Calculated properties

Task: estimate the r2SCAN result for B2 LiPd.
Answer: shear elastic modulus 32 GPa and modulus of elasticity 84 GPa

Q: What does HSE06 give for K2SO4 (space group Pnma)?
A: The net magnetization is 0.00 Bohr magnetons per atom.

Task: estimate the r2SCAN result for CuIn$_{2}$PSe$_{2}$ (space group No. 119).
Answer: volume 25.0 A^3/atom

Q: What does r2SCAN give for ilmenite-type MnO$_{3}$Sn (space group No. 148)?
A: The volume is 12.0 A^3/atom.
As measured, MnO3Sn (R-3) has a volume of 12.02 Å³/atom (diffraction).

Q: What does HSE06 with spin-orbit coupling give for LiS$_{2}$Sc (space group No. 166)?
A: The calculated energy band gap is 2.45 eV.

Q: What does r2SCAN+rVV10 give for the (110) GeTe$_{4}$Tl$_{2}$Zn surface (space group No. 121) (remark: about 1.0 eV more on a face of like energy)?
A: The E$_{vac}$ − E$_{CBM}$ (semilocal DFT) is 3.85 eV and the ionization energy (IE) calculated with a semilocal XC functional is 4.31 eV.

Task: estimate the r2SCAN result for the (0001) O$_{6}$Ru$_{2}$Sr surface (space group No. 162).
Answer: VBM depth below vacuum 3.52 eV

Q: What does r2SCAN give for CoNi$_{2}$ (space group No. 71)?
A: The elongation of the Wulff polyhedron is 1.02, the flatness of the crystal's equilibrium form is 1, the average surface energy γ$_{avg}$ of the Wulff particle is 2.395 J/m², the formation energy ΔE$_{f}$ for a 5 nm crystallite is 0.192 eV/atom and the Wulff shape sphericity Ψ is 0.93.